Simulation summary

Crystal  Symmetry  Case  Method  Remark  Result  observed
Mn6FeInO2  Fm-3m  -  PBEsol  -  volume 12.0 Å³/atom  -
NaLiVF6  P312  -  r²SCAN  -  energy of formation -3.14 eV/atom  -
CaPdSn6  P4/mmm  -  WC  -  density of states within about 0.2 eV of the Fermi level 0.519 states/eV per atom  -
In2O3  Cmcm  -  r²SCAN  -  theoretical smallest direct gap 1.151 eV  In2O3 (cubic, Ia-3): band gap 2.8 eV
Mg2SnSiN4  I-42m  at 3 GPa  PBEsol  -  theoretical band gap 1.43 eV  -
Ir3Cu  I4/mmm  -  r²SCAN  -  density 19.39 g/cm³; mean distance to the nearest neighbour 2.682 Å; lattice constant a 3.793 Å; lattice constant c 7.623 Å; mean distance from the Cu site to its 12 nearest neighbours 2.686 Å  -
Sc2MnCo3  Cmmm  -  PBEsol+DMFT  -  largest lasting moment of a d shell in the paramagnet 3.360 μB; largest instantaneous moment of a d shell 3.555 μB  -
NbCo6Ni5  Cmmm  -  PBEsol+DMFT  -  largest lasting moment of a d shell in the paramagnet 0.923 μB; largest instantaneous moment of a d shell 1.738 μB; mass enhancement of the quasiparticles 2.325  -
HfRe2S3Se2Te  Cm  -2.4% biaxial strain in the (001) plane, other dimensions held  rev-vdW-DF2  -  mean electron mass 1.09 m_e  -
HfFe4Pt  F-43m  spins parallel  WC  -  net moment 1.37 μB/atom  -
MgZrCo2  Fm-3m  +4.5% biaxial strain in the (110) plane  PET-OMat-S (machine-learned potential)  -  energy relative to the unstrained cell 37.14 meV/atom; mean in-plane stress, positive in tension 8.120 GPa  -
CuFeBr2I2  P1  +1% biaxial strain in the (010) plane  r²SCAN  -  largest spin moment on one atom 3.729 μB; energy relative to the unstrained cell 0.444 meV/atom; mean in-plane stress, positive in tension 0.204 GPa  -
NiSi2  Fm-3m  -  PBEsol  -  lowest optical phonon at the zone centre (negative if imaginary) 310.6 cm⁻¹  -
L10 PtMn  -  +3% biaxial strain in the (100) plane  HSE06  doubtful: the run may have ended in a false, metastable or unconverged electronic or spin state  density of states within about 0.4 eV of the Fermi level 0.282 states/eV per atom  -
Sc6IrCo5  Cmmm  -  PBEsol  -  volume 14.8 Å³/atom  -
La2AsN  Fd-3m  -  MACE-MPA-0+D3(BJ) (machine-learned potential)  -  transverse speed of sound in a polycrystal 2.384 km/s; elastic Debye temperature 279.0 K  -
HfPt2S3Se3  P3m1  -  r2SCAN+D3(BJ)  -  volume 21.0 Å³/atom  -
Co3Ni2Cu  P4mm  -  PET-OMat-S (machine-learned potential)  -  lowest optical phonon at the zone centre (negative if imaginary) 101.7 cm⁻¹  -
LiTaPtZn  F-43m  -  PBEsol  -  elastic constant C44 131.8 GPa; Poisson's ratio (Hill average) 0.303; longitudinal speed of sound in a polycrystal 4.627 km/s; transverse speed of sound in a polycrystal 2.461 km/s; elastic Debye temperature 337.8 K  -
B2 MgO  -  at 12 GPa  HSE06  -  volume 8.4 Å³/atom  MgO (Fm-3m) at ambient pressure: volume 9.31 Å³/atom (296 K, diffraction)
CdZrSi2O7  C2  -  MS2  -  theoretical smallest direct gap 4.162 eV  -
LiNbRhIn  F-43m  -  PBEsol  -  volume 15.4 Å³/atom  -
W2FePt9  P4/mmm  -  BEEF-vdW  -  density of states within about 0.4 eV of the Fermi level 1.031 states/eV per atom; spin polarisation near the Fermi level -40.29 %; largest spin moment on one atom 3.212 μB  -
MnVPt6Ni  Fmm2  -  PBEsol  -  volume 14.0 Å³/atom  -
Nb3Ir  Pm-3n  -0.5% uniaxial strain along [111]  PET-OMAD-S (machine-learned potential)  -  energy relative to the unstrained cell 0.212 meV/atom; uniaxial stress, positive in tension -0.894 GPa  -
RuNi3Cu4  P-4m2  -  PBEsol  -  density 9.757 g/cm³; mean distance to the nearest neighbour 2.484 Å; lattice constant a 3.596 Å; lattice constant c 6.992 Å; mean distance from the Ru site to its 12 nearest neighbours 2.540 Å  -
AuGeSb  P213  -  PET-MAD-S 1.6 (machine-learned potential)  -  energy of formation 0.00 eV/atom  -
SrCaY4O8  Amm2  +2.4% biaxial strain in the (001) plane  HSE06  -  theoretical smallest direct gap 4.824 eV  -
Mn5CoNi  R3m  -2% biaxial strain in the (0001) plane  r²SCAN  -  volume 10.1 Å³/atom  -
CeIrCoSi2  I-4m2  -  SCAN  -  density of states within about 0.2 eV of the Fermi level 1.008 states/eV per atom  -
CrIr4Rh2Pd  P-4m2  -  r2SCAN-L  -  net moment 0.08 μB/atom  -
Cd2SnPbAs2Sb2  P1  -  AM05  -  density of states within about 0.2 eV of the Fermi level 0.063 states/eV per atom  -